Crystal & Symmetry & System & Theory & Result & experiment \\
\hline
O$_3$PdSr$_2$ & Immm & - & r²SCAN & mass density 6.05 g cm⁻³; energy above the convex hull of competing phases -39 meV atom⁻¹; energy of cohesion 4.97 eV/atom & density 6.06 g/cm³ (X-ray density, X-ray powder diffraction) \\
KAsO2 & Pbcm & - & r²SCAN & mass density 3.36 g cm⁻³; energy above the convex hull of competing phases -50 meV atom⁻¹ & - \\
Mg4NF5 & Cmmm & - & r²SCAN+rVV10 & total magnetic moment per atom 0.00 Bohr magnetons per atom & - \\
BaI$_6$Sn$_2$ & R$\bar{3}$m & - & r²SCAN+rVV10 & energy separation between the highest and second-highest valence bands at the VBM k-point 0.32 eV; minimum energy separation to the next conduction band for states near the CBM 0.08 eV; minimum VB1–VB2 splitting over states near the VBM 0.17 eV; average effective mass of the heavier carrier 1.57 m_e; electron–hole mass asymmetry (larger mean mass divided by smaller) 3.61 & - \\
HfPbSe$_3$ & Pnma & - & derived from perturbation theory for the dielectric response (r²SCAN) & maximum refractive index n over all polarization directions 3.21; largest principal value of Z*(Hf) 6.86 e & - \\
Br$_2$CdHg$_2$Te$_2$ & I2$_1$2$_1$2$_1$ & temperature: 300 & Boltzmann equation in PET-MAD, on a structure that the potential relaxed and DFT didn't & mean LTC at 300 K (phonon Boltzmann equation, machine-learned force field) 0.28 W/(m·K); largest principal value of the lattice thermal conductivity tensor at 300 K (machine learning interatomic potential, phonon BTE) 0.30 W/(m·K); lowest principal lattice thermal conductivity (LTC) at 300 K from a phonon BTE calculation with a machine learning potential (MLP) 0.24 W/(m·K); ratio of maximum to minimum directional lattice thermal conductivity at 300 K from the Boltzmann transport equation with a machine learning interatomic potential 1.28; Tr(κ$_L$)/3 of the isotope-pure crystal at 300 K from the phonon Boltzmann equation with an ML interatomic potential 0.28 W/(m·K); phonon ⟨Γ/ω⟩ at 300 K (MLIP, BTE) 6.4 % & - \\
LiMgPtSb & F$\bar{4}$3m & - & r²SCAN & solar absorptance of a flat surface 55 %; localized surface plasmon resonance quality factor −ε$_1$/ε$_2$ at 633 nm 0.00; reflectivity at 633 nm 44 %; daylight transmittance at a film thickness of 10 nm 27 %; polarization-dependent reflectance difference (633 nm) 0 points; second-highest principal plasma energy divided by the highest 1 & - \\
CdLuPd$_2$Sb$_2$ & P$\bar{4}$m2 & - & PBEsol & cell volume per atom 21.9 A^3/atom & - \\
Pb(NO3)F & Amm2 & - & r²SCAN+rVV10 & mass density 5.79 g cm⁻³; energy above the convex hull of competing phases 24 meV atom⁻¹; energy of cohesion 4.02 eV/atom & - \\
GaSeBr & R3m & - & HSE06+D3 & E$_{form}$ -0.81 eV/atom & - \\
GeO$_6$SrTe & P312 & - & HSE06 & calculated minimum direct band gap 5.43 eV; mass density 5.26 g cm⁻³; energy above the convex hull of competing phases -64 meV atom⁻¹ & - \\
AlBBaO$_4$ & Pccn & temperature: 300 & Boltzmann equation in PET-MAD, on a structure that the potential relaxed and DFT didn't & mean LTC at 300 K (phonon Boltzmann equation, machine-learned force field) 2.06 W/(m·K); largest principal value of the lattice thermal conductivity tensor at 300 K (machine learning interatomic potential, phonon BTE) 3.16 W/(m·K); lowest principal lattice thermal conductivity (LTC) at 300 K from a phonon BTE calculation with a machine learning potential (MLP) 1.22 W/(m·K); ratio of maximum to minimum directional lattice thermal conductivity at 300 K from the Boltzmann transport equation with a machine learning interatomic potential 2.60; Tr(κ$_L$)/3 of the isotope-pure crystal at 300 K from the phonon Boltzmann equation with an ML interatomic potential 2.08 W/(m·K); phonon ⟨Γ/ω⟩ at 300 K (MLIP, BTE) 2.3 % & - \\
Ba$_3$Br$_5$H & Amm2 & - & r²SCAN+rVV10 & calculated E$_{gap}$ 3.67 eV & - \\
GeMg$_2$O$_4$ & Imma & - & r²SCAN & cell volume per atom 10.3 A^3/atom & GeMg2O4 (Fd-3m): volume 10.01 Å³/atom (diffraction) \\
Sr3Ca2SnS6 & C2/m & - & r²SCAN & mass density 3.52 g cm⁻³; energy above the convex hull of competing phases 42 meV atom⁻¹; energy of cohesion 4.64 eV/atom & - \\
CoGaO$_3$ & R3c & - & r²SCAN+rVV10 & E$_{form}$ -1.73 eV/atom & - \\
B$_2$C$_2$Ca & I4/mcm & - & r²SCAN & mass density 2.70 g cm⁻³; energy above the convex hull of competing phases -71 meV atom⁻¹; energy of cohesion 6.37 eV/atom & - \\
Ba$_2$F$_6$O$_2$U & P$\bar{1}$ & - & r²SCAN & E$_{form}$ -3.86 eV/atom & - \\
ScZrN2 & R-3m & - & linear response in PBEsol & electron-phonon coupling constant λ 0.46 & - \\
ScCoH3 & Pm-3m & - & r²SCAN & mass density 4.82 g cm⁻³; energy above the convex hull of competing phases 89 meV atom⁻¹; energy of cohesion 3.57 eV/atom; electronic DOS g(E$_F$) 0.44 per eV per atom & - \\
CdI$_2$O$_2$Pb$_2$ & C2/m & - & rev-vdW-DF2 & calculated minimum direct band gap 2.37 eV & - \\
BeLiPSi$_2$ & P3m1 & - & r²SCAN & cell volume per atom 15.2 A^3/atom & - \\
Ni$_2$RbSi$_2$ & I4/mmm & - & PBEsol & E$_{form}$ -0.16 eV/atom & - \\
FNaO$_2$Se & Cc & - & HSE06 & calculated minimum direct band gap 4.54 eV & - \\
CaH$_4$Th & P4/mmm & - & PBEsol & resistivity of a square wire of width 8 nm at 300 K 20.0 μΩ-cm & - \\
Li3MgZn2N3 & Imm2 & - & HSE06 & E$_{form}$ -0.43 eV/atom & - \\
NiS & R3m & - & r²SCAN & mass density 5.02 g cm⁻³; energy above the convex hull of competing phases 144 meV atom⁻¹; energy of cohesion 4.15 eV/atom; electronic DOS g(E$_F$) 0.49 per eV per atom & density 5.5 g/cm³ (millerite, specific gravity), cohesive energy 4.12 eV per atom (millerite) \\
C$_2$Ni$_3$Y$_3$ & P$\bar{4}$m2 & - & PBEsol, quasi-harmonic to first order & direction-averaged linear CTE at 300 K from PBEsol 8.5 ×10⁻⁶ K⁻¹; mean linear CTE (300–1000 K, PBEsol) 9.5 ×10⁻⁶ K⁻¹; Grüneisen γ (PBEsol, 300 K) 1.35; PBEsol temperature derivative of pressure at constant volume at 300 K 2.99 MPa/K & - \\
AsCsH$_2$O$_4$ & Fdd2 & - & r²SCAN & mass density 3.55 g cm⁻³; energy above the convex hull of competing phases -15 meV atom⁻¹; energy of cohesion 3.92 eV/atom & AsCsH2O4 (I-42d): density 3.53 g/cm³ (single crystal) \\
Ba$_3$MoN$_2$O$_3$ & I4cm & - & r²SCAN+rVV10 & calculated minimum direct band gap 2.66 eV & - \\
GaNi$_3$Y$_3$ & Cmcm & - & r²SCAN+rVV10 & total magnetic moment per atom 0.00 Bohr magnetons per atom & - \\
GaAsP2O8 & C2/c & - & r²SCAN & mass density 3.88 g cm⁻³; energy above the convex hull of competing phases 30 meV atom⁻¹; energy of cohesion 5.00 eV/atom & - \\